DFT results

compound, symmetry, system, lab value, functional, result
Mn3CrMo2, #166, +1% biaxial strain in the (0001) plane, -, r2SCAN, unit-cell parameter a 4.785 angstrom; cell parameter along the c axis 11.29 angstrom; ρ_calc 9.089 g/cm³; average nearest-neighbor distance ⟨d_NN⟩ 2.458 angstrom; minimum first-shell coordination distance d_min of Cr 2.335 angstrom; maximum distance from Cr to its first-shell neighbors 2.335 angstrom
orthorhombic platinum silicide, -, +1.5% biaxial strain in the (100) plane, "PtSi (Pnma): a = 5.61, b = 3.6, c = 5.95 Å (powder, X-ray diffraction, on the paper's own axes); unstrained PtSi (MnP type, Pnma): density 12.394 g/cm³ (X-ray density)", PBEsol, unit-cell parameter a 5.508 angstrom; lattice parameter b 3.661 angstrom; cell parameter along the c axis 6.002 angstrom; ρ_calc 12.25 g/cm³; average nearest-neighbor distance ⟨d_NN⟩ 2.418 angstrom; minimum first-shell coordination distance d_min of Pt 2.418 angstrom